Computed values

- orthorhombic Nb2Ni (Fmmm, orthorhombic), Fmmm-ordered: r2SCAN+rVV10 atomic volume 15 Å³ per atom
- hexagonal Sc6RuTe2 (P-62m, hexagonal), -1.5% [1-100] uniaxial strain: DFT (PBEsol) strain energy 0.985 meV per atom, uniaxial stress σ (positive in tension) -0.948 GPa
- hexagonal Au2Sn3 (P6_3/mmc, hexagonal): v2-sregTM near-Fermi-level density of states (DOS, window half-width ≈ 0.2 eV) 0.442 states/eV per atom
- tetragonal RbZn4As3 (P4/mmm, tetragonal), +1% (001) biaxial strain: r2SCAN meta-GGA calculated E_g (direct) 0.162 eV [experiment: unstrained RbZn4As3 (P4/mmm): band gap = 0.58 eV (polycrystal, Arrhenius fit of intrinsic resistivity above 595 K)]
- rhombohedral Mn3Zn (R-3m, rhombohedral): DFT (PBEsol) near-Fermi-level density of states (DOS, window half-width ≈ 0.2 eV) 1.040 states/eV per atom, average electron speed at the Fermi level 2.785 10⁵ m/s, spin polarization near E_F 15.39 %, max. atomic spin moment m_s 0.642 μ_B, magnetocrystalline anisotropy energy E_MCA (positive favors an easy axis) 0.013 meV per atom, magnetocrystalline anisotropy energy density (positive for an easy axis) 0.185 MJ/m³
- trigonal IrGe4 (P3_121, trigonal), +2% [11-20] uniaxial strain: r2SCAN meta-GGA atomic volume 18 Å³ per atom
- orthorhombic Ti5C6 (Cmmm, orthorhombic): r2SCAN meta-GGA near-Fermi-level density of states (DOS, window half-width ≈ 0.4 eV) 0.341 states/eV per atom
- Sr2In2O2S3 (C2/m): DFT (PBEsol) (remark: doubtful) harmonic mean of the directional hole effective masses 1.654 m_e
- Nb2GaC MAX phase (P63/mmc), +1% uniaxial strain along [0001], other dimensions held: r2SCAN+SOC near-Fermi-level density of states (DOS, window half-width ≈ 0.2 eV) 0.421 states/eV per atom, strain energy 1.300 meV per atom, uniaxial stress σ (positive in tension) 2.876 GPa
- monoclinic VAg5 (P2/m, monoclinic), under an applied pressure of 1.5 GPa: PBEsol+DMFT largest local d moment surviving at long times in the paramagnet 3.499 μ_B, instantaneous d-shell moment (maximum over sites) 3.632 μ_B
- trigonal Ge2Bi2S5 (P3m1, trigonal), P3m1 configuration, 21% heteroatomic pairs: rev-vdW-DF2 atomic volume 23 Å³ per atom
- C14 Laves phase TaCo2: DFT-LDA near-Fermi-level density of states (DOS, window half-width ≈ 0.4 eV) 1.428 states/eV per atom
- trigonal LaIrBiO6 (P-31c, trigonal): MS-B86bl magnetization M 0.1 μB per atom
- cubic YAuPd4 (F-43m, cubic): r2SCAN meta-GGA Voigt–Reuss–Hill shear modulus 56.33 GPa, Young's modulus (Voigt–Reuss–Hill average) 150.0 GPa, elastic modulus C11 211.9 GPa, elastic modulus C12 116.6 GPa, elastic modulus C44 62.98 GPa, ν_H 0.332
- monoclinic Ca2ScRuO6 (C2/m, monoclinic): r2SCAN meta-GGA calculated VBM–CBM gap 0.7 eV
- rhombohedral Y6WO12 (R-3, rhombohedral): HSE06 hybrid DFT calculated E_g (direct) 4.723 eV
- Pt7Pd (Fm-3m): EAM (force field) lowest zone-centre optic mode frequency (negative when imaginary) 69.72 cm^-1
- SnS2, sheet, +3% biaxial strain in its plane: DFT (PBEsol) VBM depth below vacuum 7.0 eV
- NpSbS (P4/nmm): PBEsol+SOC near-Fermi-level density of states (DOS, window half-width ≈ 0.2 eV) 1.875 states/eV per atom, max. atomic spin moment m_s 3.317 μ_B, maximum magnitude of the site-projected orbital moment 3.118 μ_B
- C12H10Se2 (P21/c): BEEF-vdW calculated E_g (direct) 2.170 eV
- vacancy-ordered double perovskite cesium chloroplatinate, +0.8% [110] uniaxial strain: WC calculated VBM–CBM gap 1.8 eV [experiment: unstrained Cs2PtCl6 (Fm-3m): optical gap = 2.16 eV (powder)]
- monoclinic C14H10N4S4 (C2/m, monoclinic): r2SCAN+D3(BJ) near-Fermi-level density of states (DOS, window half-width ≈ 0.4 eV) 0.171 states/eV per atom
- orthorhombic Au2SiSe2S (Cmc2_1, orthorhombic): r2SCAN meta-GGA calculated VBM–CBM gap 1.4 eV
- In7GaTe3Se5 (P3m1), at 3 GPa: HSE06+D3 atomic volume 29 Å³ per atom
- monoclinic Ag2CdSiSe3Te (Cm, monoclinic), under an applied pressure of 1 GPa: r2SCAN meta-GGA electron effective mass m* 0.12 m_e
- orthorhombic ordered Ga0.25Al0.75P0.5As0.5 (Amm2, orthorhombic), biaxially strained by -2.4% in the (010) plane, cell otherwise fixed: HSE06 hybrid DFT mean nearest-neighbour distance 2.360 Å, d_min(Ga–first shell) 2.346 Å, longest Ga bond length in the first coordination shell 2.414 Å
- hexagonal ScTaPt4Ga2 (P-6m2, hexagonal): N12 near-Fermi-level density of states (DOS, window half-width ≈ 0.2 eV) 0.476 states/eV per atom
- hexagonal W3VSe8 (P-6m2, hexagonal), biaxially strained by +1.6% in the (10-10) plane, cell otherwise fixed: PBEsol+DMFT calculated VBM–CBM gap 0.0 eV
- orthorhombic TaRu (Cmcm, orthorhombic): r2SCAN+rVV10 (remark: doubtful: it includes the strain energy of another functional's geometry) formation energy -0.3 eV/atom
- hexagonal ordered Mg0.5Zn0.5S0.5Se0.5 (P6_3mc, hexagonal): HSE06 hybrid DFT threshold energy for strong absorption (10 per micrometer) 4.202 eV, spectral reflectance at 589 nm 14.79 %, n at 589 nm 2.249, extinction coefficient κ (λ = 589 nm) 0.000, n at 193 nm 2.570, extinction coefficient κ (λ = 193 nm) 1.204
- monoclinic AuTlI4 (C2/m, monoclinic), under an applied pressure of 1 GPa: MS2 calculated E_g (direct) 0.641 eV
- trigonal RbCaSbBr6 (P-31c, trigonal): PET-OMat-S (machine-learned potential) transverse acoustic velocity v_T in polycrystalline form 1.124 km s⁻¹, elastic Debye temperature θ_D 108.6 K